DFT results

CdSnI3Br (Cm, #8)
functional: PBE0@PBE
calculated smallest direct gap: 3.617 eV

LiNbO3-type MgTiO3 (R3c, #161)
functional: rigid-ion Morse (force field)
volume: 10 Å³ per atom
measured: MgTiO3 (R-3): volume 10.25 Å³/atom (diffraction)

Sr2HfSnO6 (I4/m, #87)
functional: DFT (LDA)
remark: doubtful
electron effective mass: 0.49 electron masses

Sc2In2AlGaN6 (Pm)
functional: DFT-PBEsol
remark: doubtful
electron effective mass: 0.44 electron masses

Ga2InP3 (P3m1, #156), Ge_Ga (site 1 of 2), on 1 of 8 sublattice sites
functional: DFT-r2SCAN
lattice constant a: 3.990 Å
lattice constant c: 9.682 Å
mean distance from the doped site to its 4 nearest neighbours: 2.431 Å
change in volume per atom: 1.171 %

WMoS2Se2 (Pm)
functional: r2SCAN+D3(BJ)
mean distance from S to its 3 nearest neighbours: 2.403 Å

Bi2Sb2Se3Te3 (Cm)
functional: WC
calculated band gap: 0.6 eV

Ta2WMoS8 (P1)
functional: r2SCAN+D3(BJ)
remark: doubtful
density of states within about 0.4 eV of the Fermi level: 0.373 states/eV per atom

Ga8P5N3 (I4/mmm, #139)
functional: DFT (LDA)
remark: doubtful: it includes the strain energy of another functional's geometry
energy of mixing from GaN and GaP in the Fm-3m structure: 299.5 meV/atom

FeCo4 (C2/m, #12), (001) facet, film thickness 5.3 Å
functional: DFT-PBE
density of states within about 0.2 eV of the Fermi level: 1.151 states/eV per atom
spin polarisation near the Fermi level: -67.35 %
largest spin moment on one atom: 2.385 μB

Au2Ni3Sn2 (C2/m), (001) surface, 10.0 Å film
functional: DFT-PBE
density of states within about 0.2 eV of the Fermi level: 0.742 states/eV per atom

Mg2PdAg (Cmmm, #65), Hg_Ag, +1.2% (110) epitaxial strain, dopant fraction 1/8
functional: AM05
density of states within about 0.4 eV of the Fermi level: 0.348 states/eV per atom

ZrC, (001)-oriented slab, thickness ~9 Å, Mo replacing the outermost Zr atoms
functional: revPBE
work function: 3.8 eV

In2TeSe (Cm, #8)
functional: r2SCAN+D3(BJ)
electron effective mass: 0.11 electron masses

CaPd2As2, (100) film, about 9 Å thick (on the ordered crystal's own axes), with Ge for the outermost As
functional: DFT-r2SCAN
work function: 4.1 eV

eta-Hf3N2, Zr_Hf (3-fold site), on 1 of 21 sublattice sites
functional: DFT-PBE
density of states within about 0.4 eV of the Fermi level: 0.372 states/eV per atom